Calculated properties

Pt2LaB (P6_222) / r2SCAN meta-GGA / shear modulus: 35 GPa / Young's modulus: 98 GPa
Ta7B4C4 (Immm) / r2SCAN meta-GGA / shear modulus: 216 GPa / Young's modulus: 530 GPa
Ba2InNbO6 (Fm-3m) / r2SCAN meta-GGA / shear modulus: 87 GPa / Young's modulus: 221 GPa
Ba3OTe2 (P4/nmm) / r2SCAN meta-GGA / shear modulus: 16 GPa / Young's modulus: 43 GPa
α-GeTe (R3m) / r²SCAN+rVV10 / shear modulus: 29 GPa / Young's modulus: 68 GPa; vs lab value: shear modulus = 23.4 GPa (ultrasonic pulse-echo time of flight), Young's modulus = 50.9 GPa (resonant ultrasound spectroscopy at room temperature)
hafnium lead carbide (Hf2PbC) (P6_3/mmc) / r2SCAN meta-GGA / shear modulus: 83 GPa / Young's modulus: 207 GPa
Nb2Cu3O8 (P-1) / r2SCAN meta-GGA / shear modulus: 54 GPa / Young's modulus: 140 GPa
Ru2YGe2 (I4/mmm) / r2SCAN meta-GGA / shear modulus: 67 GPa / Young's modulus: 175 GPa
Sc5Sb4S (I4/mmm) / r2SCAN meta-GGA / shear modulus: 44 GPa / Young's modulus: 111 GPa
delafossite RhCuO2 (R-3m) / r²SCAN+U+rVV10 / shear modulus: 45 GPa / Young's modulus: 124 GPa
ScInSn (Cmcm) / r²SCAN+rVV10 / shear modulus: 44 GPa / Young's modulus: 109 GPa
PdMgF6 (Fm-3m) / r2SCAN meta-GGA / shear modulus: 37 GPa / Young's modulus: 97 GPa